First-principles data

TiNb₂O₆ (space group P3̄m1) was studied in PBEsol (remark: doubtful), where its max. atomic spin moment ms equals 0.490 μ_B.

Within r2SCAN, CdFeNiO4 (space group Cmcm) is found to have a max. atomic spin moment ms of 3.860 μ_B.

H4MnO2BrCl (space group Cm) was studied in PBE, where its max. atomic spin moment ms equals 4.112 μ_B.

Within HSEsol, CuGaCr2Se6 (space group R3) (-0.5% uniaxial strain along [0001]) is found to have a max. atomic spin moment ms of 3.075 μ_B.

Mo3CrN4 (space group C2/m) (+1.5% uniaxial strain along [0001], other dimensions held) was studied in HSE06, where its max. atomic spin moment ms equals 2.287 μ_B.

Within PBEsol, Mn₂SrBaO₆ (space group P6̄m2) is found to have a max. atomic spin moment ms of 2.677 μ_B.

Ga₄Ni₃Co₈V (space group R3̄m) was studied in PBE, where its max. atomic spin moment ms equals 1.260 μ_B.

Sr3Ir2MnO9 (space group P63mc) was studied in r2SCAN, where its max. atomic spin moment ms equals 3.830 μ_B.

NiY₂Si₄O₁₂ (space group C2/m) was studied in PBE+U, where its max. atomic spin moment ms equals 1.820 μ_B.

La2NiSnO6 (space group P21/c) was studied in r2SCAN, where its max. atomic spin moment ms equals 1.661 μ_B.

spinel Cr₂CdS₄ (space group Fd3̄m) (spins alternating (001) planes) was studied in PBE, where its max. atomic spin moment ms equals 3.141 μ_B. In the lab, Cr2CdS4 (normal cubic spinel, Fd-3m) shows an ordered moment of 3 μB (single crystal, for Cr, 2 K, SQUID magnetometry).

Within HSE06, CdI2-type MnI₂ (at 6 GPa) (remark: not the ground state) is found to have a max. atomic spin moment ms of 4.474 μ_B. Measurements on MnI2 (trigonal, P-3m1) at ambient pressure find an ordered moment of 4.6 μB (for Mn, 1.3 K).